Formula; Space group; System; Theory; Remark; Result; experiment
InGa3AlSb5; Imm2; -1.2% biaxial strain in the (001) plane; PBE; doubtful; E(ε) − E(0) 2.142 meV/atom; -
ditantalum pentoxide (Ta2O5); P-1; -; PBEsol; -; mean atomic volume 14 Å³ per atom; Ta2O5 (Pmmm): volume 12.73 Å³/atom (diffraction)
K2Cu2Cl3Br3; Cm; -; PBE; doubtful: it includes the strain energy of another functional's geometry; formation energy from the elements -1.0 eV per atom; -
W2SSe3; P3m1; -0.5% uniaxial strain along [1-100]; PBE+D3(BJ); -; average lateral strain 0.093 %; -
Ag2CuIn; P3m1; -; MACE-MPA-0 (machine-learned potential); -; "arithmetic mean of the Voigt and Reuss shear moduli 19.22 GPa; E_VRH 53.05 GPa; elastic modulus C11 87.18 GPa; elastic modulus C12 63.81 GPa; elastic modulus C13 61.29 GPa; elastic modulus C33 122.0 GPa"; -
hcp Ir; P63/mmc; -1.5% biaxial strain in the (11-20) plane; PBE; -; "cell parameter a 2.726 Å; unit-cell edge length c 4.379 Å; density 22.36 g cm⁻³; mean nearest-neighbor separation 2.697 Å; shortest Ir–neighbor distance in the first coordination shell 2.697 Å; longest Ir bond length in the first coordination shell 2.781 Å"; unstrained Ir (fcc, Fm-3m): density 22.4 g/cm³ (293 K)
body-centered cubic columbium; -; -; LDA (VWN); -; "mean density of states in a window of roughly ±0.2 eV centred on E_F 1.438 states/eV per atom; Fermi-surface average of v_F 5.874 10⁵ m/s"; -
ordered In0.5Al0.5N; I-42d; -; PBE; -; calculated direct gap E_g,dir 1.295 eV; In0.5Al0.5N (alloy, wurtzite, P63mc): optical gap 2.56 eV (film, sputtered on sapphire, degenerate n-type 10^20-10^21 cm-3, Burstein-Moss shifted)
LaPdIn; P-62m; -; PBE; -; mean atomic volume 25 Å³ per atom; -
potassium chlorostannate (K2SnCl6); Fm-3m; +2.4% uniaxial strain along [110], other dimensions held; LDA; -; average electron effective mass 0.38 m0; -
TiHfCSi; R3m; at 6 GPa; PW91; -; mean atomic volume 14 Å³ per atom; -
FeNiB2; Amm2; -; r2SCAN; -; "mean density of states in a window of roughly ±0.2 eV centred on E_F 0.279 states/eV per atom; Fermi-surface average of v_F 4.318 10⁵ m/s; spin polarization around the Fermi energy 8.70 %; highest spin moment of any atom 1.644 μ_B"; -
Sc4PO4Cl; C2/m; -; SevenNet-l3i5 (machine-learned potential); -; K_0 80 GPa; -
TaRu2; Fd-3m; -; PBE; -; formation energy from the elements -0.1 eV per atom; -
In5AlPSb5; Cm; -1% uniaxial strain along [100]; LDA; -; "cell parameter a 19.18 Å; unit cell dimension b 4.477 Å; unit-cell edge length c 8.948 Å; density 5.513 g cm⁻³; mean nearest-neighbor separation 2.664 Å; shortest P–neighbor distance in the first coordination shell 2.548 Å"; -
Li8VO6; R-3; -; LDA; -; highest spin moment of any atom 0.887 μ_B; -